[PBE+D3(BJ)] SbAsS₂I₂ (space group P2₁/m), 2 + 2 superlattice: ρ = 5.130 g cm⁻³, mean distance to the closest neighbouring atom = 2.609 angstrom, lattice parameter along the a axis = 8.365 angstrom, b-axis lattice constant = 3.938 angstrom, c = 10.12 angstrom, angle between the a and c axes of the conventional cell = 91.05 degrees
[GGA-PBE] HfZrCN (space group P3m1), 1 + 1 superlattice: ρ = 9.883 g cm⁻³, mean distance to the closest neighbouring atom = 2.305 angstrom, lattice parameter along the a axis = 3.219 angstrom, c = 5.539 angstrom, average bond length from N to its 6 closest atoms = 2.332 angstrom, average bond length from C to its 6 closest atoms = 2.303 angstrom
[GGA-PBEsol] Sc2AlGaN4 (space group P2/m), 2 + 2 superlattice: ρ = 4.974 g cm⁻³, mean distance to the closest neighbouring atom = 2.114 angstrom, lattice parameter along the a axis = 5.300 angstrom, b-axis lattice constant = 3.056 angstrom, c = 10.13 angstrom, angle between the a and c axes of the conventional cell = 99.15 degrees
[GGA-PBE] IrAgCo₆ (space group P-3m1), 2 + 2 superlattice: ρ = 11.08 g cm⁻³, mean distance to the closest neighbouring atom = 2.479 angstrom, lattice parameter along the a axis = 5.217 angstrom, c = 8.312 angstrom, average bond length from Ir to its 12 closest atoms = 2.592 angstrom, average bond length from Ag to its 12 closest atoms = 2.632 angstrom
[GGA-PBEsol] Ni₂Pd₂Pt₂CoMn (space group Pmmm), 2 + 2 superlattice: ρ = 13.30 g cm⁻³, mean distance to the closest neighbouring atom = 2.608 angstrom, lattice parameter along the a axis = 3.619 angstrom, b-axis lattice constant = 3.774 angstrom, c = 15.25 angstrom, average bond length from Mn to its 12 closest atoms = 2.656 angstrom
[GGA-PBEsol] Al₂GaInP₄ (space group R3m), 2 + 2 superlattice: ρ = 3.493 g cm⁻³, mean distance to the closest neighbouring atom = 2.379 angstrom, lattice parameter along the a axis = 3.932 angstrom, c = 77.21 angstrom, average bond length from In to its 4 closest atoms = 2.493 angstrom, average bond length from Ga to its 4 closest atoms = 2.386 angstrom
[GGA-PBE] Ni₃Cu₃Ir₂ (space group P2/m), 3 + 3 superlattice: ρ = 12.51 g cm⁻³, mean distance to the closest neighbouring atom = 2.533 angstrom, lattice parameter along the a axis = 4.547 angstrom, b-axis lattice constant = 7.922 angstrom, c = 8.448 angstrom, angle between the a and c axes of the conventional cell = 100.5 degrees
[r²SCAN] YLaGe₄ (space group P6/mmm), 1 + 1 superlattice: ρ = 6.319 g cm⁻³, mean distance to the closest neighbouring atom = 2.773 angstrom, lattice parameter along the a axis = 4.386 angstrom, c = 8.176 angstrom, average bond length from La to its 12 closest atoms = 3.314 angstrom, average bond length from Y to its 12 closest atoms = 3.196 angstrom
[GGA-PBEsol] InBr (space group Cmcm): ρ = 5.342 g cm⁻³, mean distance to the closest neighbouring atom = 2.988 angstrom, lattice parameter along the a axis = 4.470 angstrom, b-axis lattice constant = 12.03 angstrom, c = 4.502 angstrom, average bond length from Br to its 5 closest atoms = 3.172 angstrom; vs experiment: density = 4.96 g/cm³ (orthorhombic, 298 K), a = 4.46, b = 12.39, c = 4.73 Å (diffraction, on the paper's own axes)
[GGA-PBEsol] NiPtCoMn (space group P4mm): ρ = 12.37 g cm⁻³, mean distance to the closest neighbouring atom = 2.507 angstrom, lattice parameter along the a axis = 2.649 angstrom, c = 7.031 angstrom, average bond length from Co to its 12 closest atoms = 2.571 angstrom
[r²SCAN] ordered Cs₀.₅Rb₀.₅Br (space group P4/mmm), 2 + 2 superlattice: ρ = 4.154 g cm⁻³, mean distance to the closest neighbouring atom = 3.647 angstrom, lattice parameter along the a axis = 4.223 angstrom, c = 16.95 angstrom, average bond length from Cs to its 8 closest atoms = 3.709 angstrom, average bond length from Rb to its 8 closest atoms = 3.616 angstrom
[GGA-PBEsol] ordered Al₀.₅Ga₀.₅N (space group P3m1), 3 + 3 superlattice: ρ = 4.744 g cm⁻³, mean distance to the closest neighbouring atom = 1.912 angstrom, lattice parameter along the a axis = 3.147 angstrom, c = 15.27 angstrom, average bond length from Ga to its 4 closest atoms = 1.937 angstrom, average bond length from Al to its 4 closest atoms = 1.905 angstrom
[GGA-PBE] NbHfO₄ (space group P2₁): ρ = 8.179 g cm⁻³, mean distance to the closest neighbouring atom = 2.075 angstrom, lattice parameter along the a axis = 5.094 angstrom, b-axis lattice constant = 5.118 angstrom, c = 5.330 angstrom, angle between the a and c axes of the conventional cell = 101.5 degrees
[GGA-PBEsol] GaAlPAs (space group P-4m2), 2 + 2 superlattice: ρ = 3.912 g cm⁻³, mean distance to the closest neighbouring atom = 2.394 angstrom, lattice parameter along the a axis = 3.934 angstrom, c = 11.12 angstrom, average bond length from Ga to its 4 closest atoms = 2.406 angstrom, average bond length from Al to its 4 closest atoms = 2.411 angstrom
[GGA-PBEsol] BiNa₆P (space group P-6m2), 3 + 3 superlattice: ρ = 2.926 g cm⁻³, mean distance to the closest neighbouring atom = 2.979 angstrom, lattice parameter along the a axis = 5.187 angstrom, c = 27.61 angstrom, average bond length from Bi to its 11 closest atoms = 3.264 angstrom, average bond length from P to its 11 closest atoms = 3.161 angstrom
[GGA-PBE] Ni₂CuCoFe₄ (space group P4/mmm), 1 + 1 superlattice: ρ = 8.380 g cm⁻³, mean distance to the closest neighbouring atom = 2.517 angstrom, lattice parameter along the a axis = 2.520 angstrom, c = 14.46 angstrom, average bond length from Co to its 12 closest atoms = 2.518 angstrom, average bond length from Cu to its 12 closest atoms = 2.570 angstrom
[LDA] Zn2GeSe4 (space group I-42m): ρ = 5.408 g cm⁻³, mean distance to the closest neighbouring atom = 2.381 angstrom, lattice parameter along the a axis = 5.521 angstrom, c = 10.46 angstrom, average bond length from Se to its 3 closest atoms = 2.398 angstrom
[GGA-PBE] Cd₂ZnMgSe₄ (space group Pm), 1 + 1 superlattice: ρ = 4.758 g cm⁻³, mean distance to the closest neighbouring atom = 2.567 angstrom, lattice parameter along the a axis = 6.980 angstrom, b-axis lattice constant = 4.261 angstrom, c = 7.396 angstrom, angle between the a and c axes of the conventional cell = 90.03 degrees
[GGA-PBE] tetragonal perovskite TiPbO₃: ρ = 7.149 g cm⁻³, mean distance to the closest neighbouring atom = 1.990 angstrom, lattice parameter along the a axis = 3.840 angstrom, c = 4.773 angstrom, average bond length from Pb to its 12 closest atoms = 2.929 angstrom; vs experiment: density = 7.95 g/cm³ (tetragonal, single crystal, 293 K), a = 3.902, c = 4.147 Å (tetragonal)
[GGA-PBE] NiFeB₂ (space group Pmn2₁): ρ = 7.140 g cm⁻³, mean distance to the closest neighbouring atom = 1.967 angstrom, lattice parameter along the a axis = 3.072 angstrom, b-axis lattice constant = 5.200 angstrom, c = 3.964 angstrom, average bond length from Ni to its 7 closest atoms = 2.167 angstrom
[GGA-PBEsol] BiLi₄Ag₂Sb (space group P4/mmm), 1 + 1 superlattice (remark: doubtful: the cells may differ in a second way, such as a distortion that only some of them made, so their differences needn't come from the stated change): ρ = 6.717 g cm⁻³, mean distance to the closest neighbouring atom = 2.858 angstrom, lattice parameter along the a axis = 4.339 angstrom, c = 7.539 angstrom, average bond length from Sb to its 8 closest atoms = 2.842 angstrom, average bond length from Bi to its 8 closest atoms = 2.907 angstrom
[GGA-PBEsol] Li2VS2 (space group Fmm2): ρ = 2.592 g cm⁻³, mean distance to the closest neighbouring atom = 2.341 angstrom, lattice parameter along the a axis = 7.543 angstrom, b-axis lattice constant = 8.113 angstrom, c = 10.80 angstrom, average bond length from S to its 6 closest atoms = 2.379 angstrom
[GGA-PBEsol] ordered W₀.₇₅Mo₀.₂₅ (space group P2/m): ρ = 17.23 g cm⁻³, mean distance to the closest neighbouring atom = 2.722 angstrom, c = 5.217 angstrom, angle between the a and c axes of the conventional cell = 100.1 degrees, average bond length from Mo to its 8 closest atoms = 2.726 angstrom
[GGA-PBE] Cd₂EuSb₂ (space group P-3m1): ρ = 6.802 g cm⁻³, mean distance to the closest neighbouring atom = 2.998 angstrom, lattice parameter along the a axis = 4.787 angstrom, c = 7.630 angstrom, average bond length from Sb to its 7 closest atoms = 3.104 angstrom; vs experiment: a = 4.703, c = 7.727 Å (trigonal layered, CaAl2Si2 type, single crystal, 300 K, single-crystal X-ray diffraction)
[PBE+D3(BJ)] MoWSe₂S₂ (space group P-6m2), 2 + 2 superlattice: ρ = 7.495 g cm⁻³, mean distance to the closest neighbouring atom = 2.468 angstrom, lattice parameter along the a axis = 3.211 angstrom, c = 12.45 angstrom, average bond length from S to its 3 closest atoms = 2.420 angstrom, average bond length from Se to its 3 closest atoms = 2.515 angstrom
[GGA-PBE] IrNi (space group Pmmm), 3 + 3 superlattice: ρ = 16.16 g cm⁻³, mean distance to the closest neighbouring atom = 2.497 angstrom, lattice parameter along the a axis = 2.674 angstrom, b-axis lattice constant = 3.726 angstrom, c = 7.765 angstrom, average bond length from Ir to its 12 closest atoms = 2.663 angstrom
[GGA-PBE] NiCu (space group P4/mmm), 3 + 3 superlattice: ρ = 8.899 g cm⁻³, mean distance to the closest neighbouring atom = 2.498 angstrom, lattice parameter along the a axis = 2.526 angstrom, c = 10.72 angstrom, average bond length from Ni to its 12 closest atoms = 2.504 angstrom, average bond length from Cu to its 12 closest atoms = 2.550 angstrom
[GGA-PBE] InAlGa₂N₂As₂ (space group P3m1), 2 + 2 superlattice: ρ = 5.181 g cm⁻³, mean distance to the closest neighbouring atom = 2.176 angstrom, lattice parameter along the a axis = 3.665 angstrom, c = 25.30 angstrom, average Al nearest-neighbor distance = 1.895 angstrom, average In nearest-neighbor distance = 2.179 angstrom
[PBE+D3(BJ)] WSeS (space group P-3m1), 2 + 2 superlattice: ρ = 8.769 g cm⁻³, mean distance to the closest neighbouring atom = 2.452 angstrom, lattice parameter along the a axis = 3.215 angstrom, c = 12.47 angstrom, average bond length from S to its 3 closest atoms = 2.413 angstrom, average bond length from Se to its 3 closest atoms = 2.529 angstrom
[GGA-PBEsol] Ba2F2BrCl (space group P21/m), 2 + 2 superlattice: ρ = 5.049 g cm⁻³, mean distance to the closest neighbouring atom = 2.828 angstrom, lattice parameter along the a axis = 7.269 angstrom, b-axis lattice constant = 4.398 angstrom, c = 8.805 angstrom, angle between the a and c axes of the conventional cell = 90.11 degrees
[GGA-PBEsol] InGaO₃ (space group Cm): ρ = 6.445 g cm⁻³, mean distance to the closest neighbouring atom = 1.955 angstrom, lattice parameter along the a axis = 12.20 angstrom, b-axis lattice constant = 3.179 angstrom, c = 6.433 angstrom, angle between the a and c axes of the conventional cell = 106.1 degrees
[GGA-PBEsol] ordered Na₀.₅Li₀.₅Se (space group P3m1): ρ = 3.556 g cm⁻³, mean distance to the closest neighbouring atom = 2.651 angstrom, lattice parameter along the a axis = 4.419 angstrom, c = 10.38 angstrom, average bond length from Se to its 7 closest atoms = 2.806 angstrom